{"compound": "WHfS4", "space_group": "Pmma, no. 51", "method": "LDA", "cell volume per atom [Å³ per atom]": 18.5}
{"compound": "ferroelectric lithium tantalate", "space_group": "R3c, no. 161", "system": "(11-20) slab, 7.7 Å film", "method": "PBE0@PBE", "calculated direct gap Eg,dir [eV]": 5.645, "measured": "bulk LiTaO3 (R3c): smallest direct gap = 4.9 eV (298 K)"}
{"compound": "rutile germanium dioxide", "system": "(0 0 1) slab, 8.7 Å film", "method": "MS2", "IP [eV]": 7.33}
{"compound": "Pd2GeSi", "space_group": "Pmc2_1, no. 26", "system": "(0 1 0) slab, 12.6 Å film", "method": "PBE", "average nearest-neighbour interatomic distance [Å]": 2.465, "film thickness (nucleus to nucleus) [Å]": 11.38, "shortest interatomic contact [Å]": 2.374}
{"compound": "Ni2CuInSb", "space_group": "P3m1", "system": "neutral C interstitial, 30-atom cell, from the pure elements", "method": "LDA", "remark": "doubtful: it includes the strain energy of another functional's geometry", "E_form [eV]": 2.68}
{"compound": "SrCu4As2", "space_group": "R-3m", "system": "(10-10) surface, 3.6 Å film", "method": "LDA", "density of electronic states g(E) within roughly 0.2 eV on either side of the Fermi level [states/eV per atom]": 0.285}
{"compound": "MgHgZnTe3", "space_group": "Imm2", "method": "PBEsol", "E_f [eV/atom]": -0.44}
{"compound": "diamond-cubic germanium", "space_group": "Fd-3m, no. 227", "system": "neutral lattice vacancy, 32-atom cell", "method": "PBEsol", "avg. 1NN radial relaxation around the defect (+ outward, − inward) [Å]": -0.401, "greatest distance moved by any host atom [Å]": 0.401}
{"compound": "CoCrCl6", "system": "two-dimensional structure", "method": "LDA", "largest local spin magnetic moment μ_spin [μ_B]": 2.590}
{"compound": "Al3In5N4P4", "space_group": "Cm, no. 8", "method": "r2SCAN", "density of electronic states g(E) within roughly 0.4 eV on either side of the Fermi level [states/eV per atom]": 0.068}
{"compound": "RbLaO2", "space_group": "R-3m, no. 166", "system": "(11-20) slab, 5.6 Å film", "method": "PBE", "IP [eV]": 2.79}
{"compound": "Co5Ge2Si3", "space_group": "C2/m, no. 12", "method": "PBEsol", "magnetic moment per atom [μB per atom]": 0.19}
{"compound": "alpha-zirconium monosilicide", "space_group": "Pnma, no. 62", "system": "(0 0 1) slab, 10.6 Å film", "method": "PBE", "remark": "doubtful: it includes the strain energy of another functional's geometry", "surface energy γ [J/m^2]": 2.27}
{"compound": "shandite Co3Sn2S2", "system": "Bi on the Sn site (6-fold site), 1 in 8", "method": "PBE", "length of lattice vector a [Å]": 5.419, "unit cell dimension c [Å]": 13.21, "mean dopant-site bond length (CN = 6) [Å]": 2.739, "volumetric strain based on volume per atom [%]": 1.472}
{"compound": "MgZn2O3", "system": "(010)-oriented film, about 15 Å thick ({110} on the underlying cubic axes), with Cd for the outermost Zn", "method": "PBEsol", "electron affinity χ [eV]": 4.55}
{"compound": "K2BrCl", "space_group": "P4/mmm, no. 123", "method": "PET-OMat-S (machine-learned potential)", "cell volume per atom [Å³ per atom]": 30.7}
{"compound": "Ti4CN3", "space_group": "P4/mmm, no. 123", "system": "neutral antisite C on the N sublattice (site 2 of 2), 32-atom cell", "method": "PBE", "density of electronic states g(E) within roughly 0.4 eV on either side of the Fermi level [states/eV per atom]": 0.355}
{"compound": "bismuth selenoiodide (BiSeI)", "space_group": "Pnma, no. 62", "method": "r2SCAN", "D_calc [g/cm^3]": 6.548, "average nearest-neighbour interatomic distance [Å]": 2.889, "length of lattice vector a [Å]": 8.960, "lattice constant b [Å]": 4.259, "unit cell dimension c [Å]": 11.03, "mean nearest-neighbour (NN) distance of selenium for a coordination number of 3 [Å]": 2.826, "measured": "density = 7.16 g/cm³ (298 K, X-ray), a = 8.697, b = 4.221, c = 10.574 Å (293 K, diffraction, on the paper's own axes)"}
{"compound": "CdZnTe2", "space_group": "R3m, no. 160", "system": "(11-20) slab, 6.8 Å film", "method": "PBE", "calculated Eg [eV]": 1.56}
{"compound": "Ti2Pt2GeSi", "space_group": "R3m, no. 160", "method": "PBEsol", "electron effective mass m* [m_0]": 0.54}
{"compound": "In2GaAl2As5", "space_group": "R3m, no. 160", "system": "(11-20) slab, 6.2 Å film", "method": "PBEsol", "electron affinity χ [eV]": 4.82}
{"compound": "IrRh2", "space_group": "P-3m1, no. 164", "method": "MACE-MPA-0 (machine-learned potential)", "E_f [eV/atom]": -0.01}
{"compound": "MgZnSSe", "space_group": "P3m1, no. 156", "system": "Sb on the S site (next to 4 Zn), 1 in 12", "method": "LDA", "remark": "doubtful: the moment doesn't fit the electron count, so bands are partly filled on this k-mesh", "net μ_spin per cell [μ_B]": 0.556, "largest local spin magnetic moment μ_spin [μ_B]": 0.125}
{"compound": "ZnAl2", "space_group": "P-3m1, no. 164", "system": "(10-10) slab, 14.5 Å film", "method": "PBEsol", "density of electronic states g(E) within roughly 0.2 eV on either side of the Fermi level [states/eV per atom]": 0.334}